Formula, Symmetry, Case, observed, Theory, Remark, Result
Fe3Rh5, Cmmm, -, -, DFT (r2SCAN), -, crystal density 10.47 g cm⁻³; energy above the convex hull of competing phases 62 meV/atom; cohesive energy (E_coh) 5.27 eV atom⁻¹; total DOS at the Fermi energy 0.65 per eV per atom
(110) CaBeSe2 surface, I-42d, -, -, DFT (r2SCAN), -, E_surf 0.35 J m⁻²
KInTe2, I4/mcm, (110) surface, -, r²SCAN+rVV10, may be polar, E_surf 0.76 J m⁻²
CsAlF4, P-62m, temperature: 300, -, Boltzmann equation in the hybrid HSE06, -, "direction-averaged lattice thermal conductivity κ_lat at room temperature from the HSE06 phonon BTE 1.62 W/mK; LTC in the most thermally resistive direction at room temperature from the phonon Boltzmann equation at the HSE06 level 0.47 W/mK; κL,max/κL,min at room temperature (HSE06, BTE) 8.44; avg. phonon linewidth/frequency (300 K, BTE, HSE06) 5.14 %; coherence fraction κC/κL at room temperature (HSE06, BTE) 15.83 %"
La3ScO6, R-3, -, -, hybrid DFT (HSE06), -, volume 16.4 A^3/atom
YHf3N4, Cmmm, -, -, DFT (r2SCAN), -, volume 12.2 A^3/atom
Pd3Pb2Sb, P6_3/mmc, -, -, r²SCAN+rVV10, -, net spin moment 0.00 μB per atom
Ti4Cd3, I4/mmm, -, -, DFT (PBEsol), -, "largest local moment 0.51 μ_B; magnetic polarization J 0.00 T; absolute spin polarisation at the Fermi level 0.00 %; lowest energy among non-FM spin configurations, referenced to FM -7 meV per magnetic atom"
Ba3IrN3, P63/m, -, -, r²SCAN+rVV10, -, crystal density 6.84 g cm⁻³; energy above the convex hull of competing phases 44 meV/atom; cohesive energy (E_coh) 4.76 eV atom⁻¹; total DOS at the Fermi energy 0.30 per eV per atom
MgAuIn, F-43m, -, -, DFT (r2SCAN), -, bulk modulus B 74 GPa
orthorhombic SrCeO3, -, -, "formation enthalpy -1687 kJ/mol (298.15 K, solution calorimetry in HCl + KI)", r²SCAN+rVV10, -, ΔEf -3.48 eV atom⁻¹
NaInO2, R-3m, -, -, DFT (r2SCAN), -, net spin moment 0.00 μB per atom
(201) Y3TiN4 surface, Cmmm, -, -, DFT (r2SCAN), -, work function 1.92 eV
AgGa5S8, P-42m, -, -, "HSE06, of the electrons alone, at long wavelengths", -, refractive index anisotropy (Δn) 0.016; refractive index 2.293
Cu4O3, I4_1/amd, -, -, "r²SCAN with the gap of HSE06, with independent particles", -, extinction coefficient k of the film at 248 nm 0.95; real part of the film's complex refractive index at 248 nm 2.42
BaLaSn, I4/mmm, -, -, DFT (PBEsol), -, ΔEf -0.60 eV atom⁻¹
(11-1) PdS2Cl6 surface, P-1, -, -, r²SCAN+rVV10, -, E_surf 0.21 J m⁻²
(010) Sc3ZrN4 surface, Cmmm, -, -, DFT (r2SCAN), -, E_surf 1.47 J m⁻²
monoclinic Bi2Te3O8(TeO3), -, -, -, hybrid DFT (HSE06), -, computed band gap 4.06 eV
Mg2P2O7, P2_1/c, "temperature: 300, mass of: Mg, mass: 55.9", -, "Boltzmann equation in PET-MAD, on a structure that the potential relaxed and DFT didn't, with Mg's mass set to 55.9", -, "average lattice thermal conductivity at room temperature from the Boltzmann transport equation (machine-learned potential, mass of one element changed) 2.17 W/mK; maximum directional κ_lat at room temperature from the phonon BTE with an ML potential and an artificial mass for one element 2.53 W/mK; Boltzmann-transport lattice thermal conductivity κl along the poorest-conducting direction at room temperature from a machine-learned force field after mass substitution on one element 1.73 W/mK; κ_lat anisotropy (max/min) at room temperature from the phonon BTE using an ML potential, with mass substitution on one element 1.46; average isotopically pure lattice thermal conductivity at room temperature (BTE, machine-learning potential, atomic mass of one element changed) 2.18 W/mK; mean relative phonon linewidth at room temperature (BTE, machine-learning potential, one element's mass changed) 5.43 %"
In2GaSn, P4/mmm, -, -, r²SCAN+rVV10, -, bulk modulus B 50 GPa
ZnCl2, I-42d, -, -, DD-RSH-CAM with spin-orbit coupling, -, computed band gap 7.86 eV
FePt5Ga2, Cmmm, -, -, DFT (r2SCAN), -, net spin moment 0.00 μB per atom
Ti3SnO8, P2/m, -, -, DFT (r2SCAN), -, ΔEf -2.94 eV atom⁻¹